DFT-PBE gives YLuAl2O6 (space group P-3m1) a calculated direct gap Eg,dir of 4.000 eV.
PBE+D3(BJ) gives ordered Sb2Se1.5Te1.5 (space group Pmn2_1, orthorhombic) a calculated direct gap Eg,dir of 0.444 eV.
HSE03 gives NiO (space group P63/mmc) a calculated direct gap Eg,dir of 4.243 eV and a maximum site-projected spin moment of 1.669 μ_B. As measured, NiO (R-3m) has a band gap of 4.0 eV (powder, O K-edge x-ray emission and absorption). As measured, NiO (rock salt, Fm-3m) has an ordered moment of 2 μB (for Ni).
DFT-PBE gives cubic AlSb (ε_biax = -3.6% in the (001) plane, all other strains zero) a calculated direct gap Eg,dir of 1.755 eV. Experiment gives unstrained AlSb (F-43m) a smallest direct gap of 2.22 eV (300 K).
DFT (r2SCAN) gives antifluorite Li2O (external pressure of 16 GPa) a calculated direct gap Eg,dir of 7.529 eV.
HSE06@PBE predicts that ordered Mg0.5Zn0.5Cl2 (space group C2/m, monoclinic) (+3.6% biaxial strain parallel to (100)) has a calculated direct gap Eg,dir of 5.391 eV.
DFT (r2SCAN) predicts that Mg4V2O9 (space group P-3c1) has a calculated direct gap Eg,dir of 2.297 eV.
RPBE+U gives γ-CuI (space group F-43m) (-2% biaxial strain in the (111) plane) a calculated direct gap Eg,dir of 1.778 eV. When unstrained CuI (F-43m) is measured, the band gap is 3.12 eV.
DFT (r2SCAN) gives GeSi7 (space group Amm2) (+1% uniaxial strain along [001]) a calculated direct gap Eg,dir of 0.893 eV.
GW (G0W0 from PBE) predicts that ordered Ge0.375Si0.625 (space group Amm2, orthorhombic) (+1.5% biaxial strain parallel to (001)) has a calculated direct gap Eg,dir of 0.819 eV.
PBE+D3 predicts that HgInAlTe4 (space group I-4, tetragonal) (uniaxially strained by +2.4% along [110], zero transverse strain) has a calculated direct gap Eg,dir of 1.094 eV.
r²SCAN+D3(BJ) gives ordered AlP0.5As0.5 (space group P3m1, trigonal) (+2.4% biaxial strain parallel to (0001)) a calculated direct gap Eg,dir of 2.094 eV.
DFT (LDA) predicts that calcite-type ScBO3 (ε_biax = +3.6% in the (0001) plane, all other strains zero) has a calculated direct gap Eg,dir of 3.679 eV.
PBE0@PBE predicts that LuBiAl2O6 (space group Fm-3m, cubic) (external pressure of 6 GPa) has a calculated direct gap Eg,dir of 4.862 eV.
DFT-PBEsol predicts that Na3ZnCl5 (space group I4/mcm, tetragonal) has a calculated direct gap Eg,dir of 3.708 eV.
LAK gives MgSc2S4 (space group Fd-3m, cubic) (+3% biaxial strain parallel to (001)) a calculated direct gap Eg,dir of 2.199 eV. Experimentally, unstrained MgSc2S4 (Fd-3m) has a band gap of 3.0 eV (powder, 300 K, optical).
hybrid DFT (HSE06) gives alpha-HgS (-1% biaxial strain parallel to (0001)) a calculated direct gap Eg,dir of 1.958 eV. In experiments on unstrained HgS (red HgS, P3121), the band gap is 2.1 eV.
hybrid DFT (HSE06) gives ordered Ti0.5Zr0.5SSe (space group P3m1, trigonal) (remark: doubtful: the step to a band edge, which was taken from another method's bands, may not hold here) a calculated direct gap Eg,dir of 0.817 eV.
DFT (r2SCAN) gives B2 RbBr a calculated direct gap Eg,dir of 4.979 eV. In experiments on RbBr (rocksalt, Fm-3m), the band gap is 7.4 eV.
DFT-PBE gives PbSO3 (space group P2_1/m, monoclinic) a calculated direct gap Eg,dir of 3.348 eV.
DFT (LDA) gives K5AgS3 (space group P-62m, hexagonal) a calculated direct gap Eg,dir of 1.120 eV.
PBEsol0 predicts that ordered W0.5Mo0.5S1.5Se0.5 (space group P3m1, trigonal) has a calculated direct gap Eg,dir of 2.987 eV.
DFT-PBEsol predicts that ordered LiCl0.8Br0.2 (space group R-3m, rhombohedral) has a calculated direct gap Eg,dir of 5.101 eV.
r²SCAN+rVV10 predicts that SnHfO3 (space group R-3, rhombohedral) (ε_biax = +3% in the (0001) plane, all other strains zero) has a calculated direct gap Eg,dir of 3.675 eV.
PW91 predicts that In2PBr (space group Pmn2_1, orthorhombic) (uniaxial [100] strain of +3%) has a calculated direct gap Eg,dir of 0.691 eV.
r²SCAN0 predicts that anatase TiO2 (space group I4_1/amd, tetragonal) has a calculated direct gap Eg,dir of 5.154 eV. In experiments on it, the smallest direct gap is 3.98 eV (anatase, experiment quoted from earlier work).
HSE06@PBE gives Pb2InTaO6 (space group P4/mmm) a calculated direct gap Eg,dir of 3.627 eV.
DFT (LDA) predicts that Sr2MgWO6 (space group I4/m) (-3.6% biaxial strain in the (001) plane) has a calculated direct gap Eg,dir of 3.143 eV. Experiment gives unstrained Sr2MgWO6 (I4/m) an optical gap of 3.6 eV (at room temperature, from the onset of optical absorption).
DFT-PBE predicts that ordered PbSnSTe0.5Se0.5 (space group Pmm2, orthorhombic) (+3% biaxial strain parallel to (001)) (remark: doubtful: the gap is so narrow that the bands may be crossed or inverted) has a calculated direct gap Eg,dir of 0.058 eV.
PBEsol0 gives ordered MgSn0.5Si0.5O3 (space group R3, rhombohedral) (at the lattice parameters of Mg2GeSiO6) a calculated direct gap Eg,dir of 6.407 eV.
HSE06@PBE predicts that PbCaSn2O6 (space group I-42m) has a calculated direct gap Eg,dir of 3.732 eV.
hybrid DFT (HSE06) gives ZrTiS4 (space group P-3m1) (remark: doubtful: the step to a band edge, which was taken from another method's bands, may not hold here) a calculated direct gap Eg,dir of 1.054 eV.